Calculated properties

| Formula | Space group | Case | Theory | Result | measured |
|---|---|---|---|---|---|
| alpha-cristobalite SiO2 | P41212 | at 6 GPa | PBEsol | mean atomic volume 12 Å3/atom | SiO2 (P41212) at ambient pressure: volume 14.40 Å³/atom (338 K, diffraction) |
| In3GaTe2Se2 | P3m1 | +1.5% biaxial strain in the (0001) plane, other dimensions held | PBE+D3(BJ) | mean nearest-neighbor separation 2.707 Å; shortest Ga–neighbor distance in the first coordination shell 2.629 Å; d_max from Ga to its first coordination shell 2.713 Å | - |
| Bi₂FeAlO₆ | R3̄ | under biaxial strain of -1% in the (0001) plane | PBEsol | net magnetization 0.5 μB/atom | - |
| Sr₂ZrTiO₆ | P4/mmm | - | PBE+U | calculated E_g^dir 2.468 eV | - |